Simulation summary

At the revPBE+D3 level, C15 Cr<sub>2</sub>Zr shows an E<sub>form</sub> of -0.04 eV/atom. At the HSE06 hybrid DFT level, YB6 in Pm-3m shows an E<sub>form</sub> of -0.43 eV/atom. At the MACE-MPA-0 (a learned potential that was trained on PBE), at its own relaxed structure and not DFT's level, D022 titanium trialuminide shows a cell volume per atom of 15.6 Å3/atom. According to rVV10, scandium aluminate perovskite has a computed band-gap energy of 4.56 eV. At the r2SCAN+D4 level, orthorhombic BaHo<sub>2</sub>O<sub>5</sub>Zn in Pnma, #62 (remark: 4f levels left out) shows a computed band-gap energy of 3.65 eV. At the r2SCANh level, L12 ErPt<sub>3</sub> shows a cell volume per atom of 16.7 Å3/atom. In the lab, it shows a volume of 16.63 Å³/atom (diffraction). According to r2SCANh, cubic zinc telluride has a computed minimum vertical gap between the valence and conduction bands of 2.34 eV. Measurements on it find a band gap of 2.3 eV (300 K). At the HSE06 hybrid DFT level, monoclinic neodymium phosphate (NdPO<sub>4</sub>) in P2<sub>1</sub>/c, #14 shows an E<sub>form</sub> of -3.14 eV/atom. As measured, NdPO4 (P21/c) has a formation enthalpy of -1965 kJ/mol, or -3.394 eV/atom (monazite, powder, 298.15 K, high temperature drop solution calorimetry). At the r2SCANh level, ε-tellurium tetraiodide shows a computed band-gap energy of 2.55 eV. According to r2SCANh, BaY2CuO5 in Pnma has a spin moment per Cu atom of 0.68 Bohr magnetons. When BaY2CuO5 (Pnma) is measured, the ordered moment is 0.55 μB (orthorhombic Pnma, for Cu, neutron diffraction). At the rVV10 level, NaLuS2 in R-3m shows a cell volume per atom of 21.9 Å3/atom. As measured, it has a volume of 21.69 Å³/atom (300 K, diffraction). According to B3LYP, tetragonal C12A7 (Ca<sub>12</sub>Al<sub>14</sub>O<sub>33</sub>) in I-4, #82 (geometry: r2SCAN) has a computed minimum vertical gap between the valence and conduction bands of 3.52 eV. Experiment gives Ca12Al14O33 (I-43d) a band gap of 6.5 eV (undoped insulator, to cage conduction band). At the r2SCAN+rVV10 level, cubic gadolinium oxide shows an E<sub>coh</sub> of 7.20 eV/atom. At the r2SCAN+D4 level, calcium metagermanate perovskite in Pnma, #62 shows a cell volume per atom of 10.3 Å3/atom. Experimentally, it has a volume of 10.32 Å³/atom (diffraction). According to BLYP, chalcopyrite CdSnAs2 in I-42d has an a of 6.346 Å and a c of 12.464 Å. Measurements on it find a = 6.093, c = 11.936 Å (chalcopyrite, 300 K). At the GGA-PBE level, LiOH in P4/nmm shows an a of 3.569 Å and a c of 4.600 Å. Measurements on LiOH (P4/nmm) find a = 3.553, c = 4.348 Å.